Simulation summary

Task: estimate the PBEsol result for cubic mercury(II) telluride [No. 216].
Answer: volume 34.5 Å³ per atom
Experiment gives HgTe (F-43m) a volume of 33.50 Å³/atom (diffraction).

Q: What does PET-OMat-S+D3(BJ) (machine-learned potential) give for a neutral yttrium antisite on the indium site in YInGa2O6 [No. 146] (40-atom cell, from the pure elements)?
A: The defect formation energy is -4.59 eV.

Task: estimate the WC result for a slab model of the (0001) surface of Pt2Ga3 (about 10 Å thick).
Answer: computed band gap 0.00 eV

Task: estimate the PBEsol result for GaIn2N3 [No. 164].
Answer: volume 11.5 Å³ per atom

Q: What does r2SCAN give for the (100) surface of KAgSb2S4 [C2] (10.2 Å film)?
A: The ionization potential is 5.15 eV.

Task: estimate the HSE06@PBE result for chalcopyrite MgSiP2 [I-42d].
Answer: computed smallest direct gap 1.934 eV
When it is measured, the band gap is 2.03 eV (chalcopyrite).

Task: estimate the AM05 result for N substituting for Ge in diamond-cubic Ge [Fd-3m] (6.25% N) (remark: doubtful).
Answer: net spin moment of the cell 0.312 μB and largest spin moment on one atom 0.058 μB

Task: estimate the rev-vdW-DF2 result for a lead-for-tin substitution in tin monophosphide (SnP) [No. 164] (1 in 18) (remark: doubtful: it includes the strain energy of another functional's geometry).
Answer: substitution energy 0.26 eV

Task: estimate the r²SCAN+rVV10 result for a 2D form of FeCoO4 [No. 10] (2 layers).
Answer: work function 7.72 eV

Q: What does PBEsol give for In5AlGa2Te8 [No. 5]?
A: The computed band gap is 0.00 eV.

Task: estimate the PBE result for HfPtSe4 [P-3m1].
Answer: density of states within about 0.4 eV of the Fermi level 0.127 states/eV per atom

Q: What does LDA give for a neutral I vacancy (next to 3 Cd) in PbCdI4 [R-3m] (24-atom cell, from the pure elements) (remark: doubtful: it includes the strain energy of another functional's geometry)?
A: The defect formation energy is 2.96 eV.

Task: estimate the PBE+D3(BJ) result for rhombohedral Bi2Se3 [R-3m].
Answer: energy of formation -0.40 eV per atom
Experimentally, Bi2Se3 (R-3m) has a formation enthalpy of -33.5 kcal/mol (298 K, high-temperature calorimetry).

Task: estimate the PBE result for a TaNbC2(11-20) slab [No. 187] (7.6 Å film).
Answer: density of states within about 0.2 eV of the Fermi level 0.381 states/eV per atom

Task: estimate the r²SCAN+D3(BJ) result for a zincblende copper monochloride(110) slab [No. 216] (7.5 Å film).
Answer: electron affinity 3.43 eV

Task: estimate the optB88-vdW result for a chlorine-for-sulfur substitution (site 1 of 5) in Cd4Hg2S5Se [No. 8] (1 in 15).
Answer: computed widest gap near the Fermi level 0.294 eV and computed gap between filled and empty levels 0.000 eV